Computed values

CdZnS2 in P3m1, (11-20) surface, 5.9 Å film
functional: PBE0@PBE
calculated band gap: 4.09 eV

M'-LuTaO4 in P2/c
functional: DFT-PBE
calculated band gap: 4.10 eV

MgZn₂Te₃ in P3m1, No. 156, (11-20) surface, 4.4 Å film
functional: DFT-PBE
calculated band gap: 2.72 eV

wurtzite gallium mononitride
functional: DFT-PBE
calculated band gap: 1.98 eV
experiment: band gap = 3.44 eV (hexagonal, 298 K)

Mo2S3Se in Cm, sheet, 2 layers
functional: HSE06@PBE
calculated band gap: 1.55 eV
experiment: Mo2S3Se (alloy, P63/mmc): optical gap = 1.79 eV (1 layer, photoluminescence)

barium monosulfide (BaS), (110) thin film, about 11 Å thick, with Pb for the outermost Ba
functional: HSE06@PBE
calculated band gap: 1.29 eV

TiNbGe₂ in Cmmm, No. 65, (010) surface, 9.4 Å film
functional: DFT-PBEsol
calculated band gap: 0.00 eV

YPtCd in I4mm, No. 107, (110) surface, 5.2 Å film
functional: DFT-PBEsol
calculated band gap: 0.00 eV